Within DFT-PBEsol, a slab cut parallel to the (110) plane of CaLaS2 (parent-cubic {100} orientation, with a thickness of about 12 Å) is found to have a DOS within ~0.2 eV of EF of 0.344 states/eV per atom. Ta2NbCo9 (R-3m) was studied in DFT-PBEsol, where its ΔHf equals -0.26 eV/atom. Within r²SCAN+SOC, a neutral Pt vacancy in Pt2Cu3 (P42/m) (40-atom cell, Cu-rich) (remark: doubtful: it includes the strain energy of another functional's geometry) is found to have an E_f of 0.98 eV. Within DFT-r2SCAN, SrCuSb (P63/mmc) is found to have a ΔHf of -0.84 eV/atom. Within DFT-r2SCAN, a substitutional Al impurity at the Ge site in a sheet of germanium(II) selenide (dopant: Al, 3.7%) is found to have a net spin magnetization integrated over the cell of 1 μ_B and a largest local spin magnetic moment μ_spin of 0.256 μ_B. Within optB88-vdW, rock salt scandium monoselenide (Fm-3m) is found to have a DOS within ~0.4 eV of EF of 0.641 states/eV per atom. Within optB88-vdW, the (010) diantimony triselenide surface (P21/m) (4.0 Å thick film) is found to have a CBM depth below vacuum of 3.79 eV. When Sb2Se3 (Pnma) is measured, the electron affinity is 4.15 eV. A neutral Cd interstitial in MgCd5S6 (R3) (24-atom cell, from the pure elements) was studied in DFT-r2SCAN, where its E_f equals 2.48 eV. A neutral Al antisite on the Pt site (next to 8 Pt and 4 Ta) in TaPt6Al (P4/mmm) (32 atoms per supercell, pure elements as reference) was studied in rVV10, where its E_f equals 0.54 eV. Within DFT-PBEsol, a neutral missing Ru atom (13-fold site) in WRu3Si2 (P4/mmm) (supercell of 24 atoms) is found to have a DOS within ~0.4 eV of EF of 0.459 states/eV per atom. Neutral Cu in an interstitial position in lanthanum diselenide (C2/m) (supercell of 24 atoms) was studied in DFT-HSE06, where its calculated maximum gap around the Fermi energy equals 1.137 eV and its calculated highest occupied to lowest unoccupied eigenvalue gap equals 0.000 eV. As measured, LaSe2 (P21/c) has a band gap of 1.06 eV (film, optical transmission). Within HSE12s, Si substituting for Sn in hexagonal Mn3Sn (P63/mmc) (1 in 6) is found to have a DOS within ~0.4 eV of EF of 0.458 states/eV per atom, a spin polarization around the Fermi energy of -59.88 %, a net spin magnetization integrated over the cell of 75.31 μ_B and a largest local spin magnetic moment μ_spin of 4.295 μ_B. the (001) Ca3Cu4Ga4 surface (I-43m) (11.1 Å thick film) was studied in DFT-PBEsol, where its DOS within ~0.2 eV of EF equals 0.670 states/eV per atom. Within DFT-HSE06, a neutral Ge vacancy (site 1 of 2) in a sheet of SnGeSe2 (32-atom cell) (remark: doubtful: the k-mesh, or the interpolation on it, may be too coarse) is found to have a calculated maximum gap around the Fermi energy of 0.798 eV. The (100) surface of PtNi2 (C2/m) (11.6 Å film) was studied in N12, where its workfunction equals 4.48 eV. Within r²SCAN+D3(BJ), a 2D form of ThOPo (P4/nmm) (2-layer stack) is found to have a mean nearest-neighbour distance of 2.726 Å, a separation of the outermost nuclei along the surface normal of 15.24 Å and an avg. interlayer spacing of 9.125 Å. Within DFT-r2SCAN, the (100) KHBr2 surface (I4/mcm) (14.5 Å thick film) is found to have a calculated energy band gap of 5.28 eV. A substitutional In impurity at the Zn site (7-fold site) in La2Zn6Ge3 (P-62m) (sublattice concentration 1/18) was studied in AM05, where its DOS within ~0.4 eV of EF equals 0.238 states/eV per atom. Within r²SCAN+rVV10, a sheet of ThNAt (P4/nmm) (2 layers) is found to have an ionisation energy of 5.83 eV. Within PET-OMat-S (machine-learned potential), a neutral Pt-on-Sc antisite (14-fold site) in Sc4Pt2PdAg (R-3m) (32-atom cell, from the pure elements) is found to have an E_f of 0.28 eV. Within MS1, a neutral missing O atom (site 2 of 4) in lutetium disilicate (P41212) (supercell of 44 atoms) (remark: doubtful: the cell isn't fully relaxed) is found to have a calculated maximum gap around the Fermi energy of 3.461 eV and a calculated highest occupied to lowest unoccupied eigenvalue gap of 3.461 eV. In the lab, undoped Lu2Si2O7 (C2/m) shows an optical gap of 7.15 eV (10 K, exciton peak in synchrotron VUV luminescence excitation). Within DFT-HSE06, neutral H in an interstitial position in TiWMn4 (F-43m) (supercell of 24 atoms) is found to have a DOS within ~0.4 eV of EF of 0.744 states/eV per atom. A substitutional As impurity at the Se site in MnFe3Se4 (P-42m) (sublattice concentration 1/16) was studied in DFT-r2SCAN, where its largest local spin magnetic moment μ_spin equals 3.191 μ_B. Cd4LaZn (Pmma) was studied in PET-OMAD-S (machine-learned potential), where its ΔHf equals -0.20 eV/atom.